Calculated properties

At the DFT (LDA) level, SbVBr$_{8}$ [P2, No. 3] (under biaxial strain of -4.5% in the (010) plane) shows an atomic volume of 27.1 Å^3/atom.
According to EAM (force field), AlCu [Pm-3m] (at 8 GPa) has an atomic volume of 11.2 Å^3/atom. In experiments on AlCu (C2/m) at ambient pressure, the volume is 14.03 Å³/atom (diffraction).
According to DFT-PBE, HfTaNbZrO8 [Cmm2] has an atomic volume of 12.5 Å^3/atom.
At the DFT-PBE level, TaWMoC$_{3}$ [P3m1, No. 156] shows an atomic volume of 10.7 Å^3/atom.